Calculated properties

| Formula | Symmetry | Method | Volume per atom [Å³ per atom] | expt. |
|---|---|---|---|---|
| tetragonal Zn$_{5}$TeSe$_{4}$ | #119 | r²SCAN+rVV10 | 23.5 | - |
| rhombohedral K$_{4}$NaCl$_{5}$ | #166 | r²SCAN+rVV10 | 28.4 | - |
| cubic GeSi$_{7}$ | #215 | HSE06 | 20.4 | - |
| HfSe3 | P21/m | r²SCAN | 24.6 | - |
| monoclinic sodium tetratitanate | #12 | r²SCAN+U | 12.4 | - |
| tetragonal Fe$_{2}$ReAl | #123 | r²SCAN | 12.9 | - |
| CuAlGeS4 | I-4 | r²SCAN+rVV10 | 19.7 | - |
| HfRh6Ge3P | P-6m2 | r²SCAN | 14.7 | - |
| cubic MoZn$_{7}$ | #225 | r²SCAN | 14.3 | - |
| tetragonal GdGaSn$_{2}$ | #123 | r²SCAN | 23.9 | - |
| tetragonal Ti$_{4}$O$_{5}$ | #87 | r²SCAN | 10.0 | - |
| hexagonal Sc$_{3}$Ni$_{2}$Al$_{3}$ | #189 | r²SCAN | 17.0 | - |
| Co13Pt3 | Amm2 | r²SCAN | 11.7 | - |
| trigonal GeSiTe$_{3}$ | #162 | r²SCAN+rVV10 | 29.0 | - |
| BiInTe | P-3m1 | r²SCAN+rVV10 | 36.5 | - |
| CaNiGa2 | Cmcm | r²SCAN | 18.0 | volume 18.29 Å³/atom (293 K, diffraction) |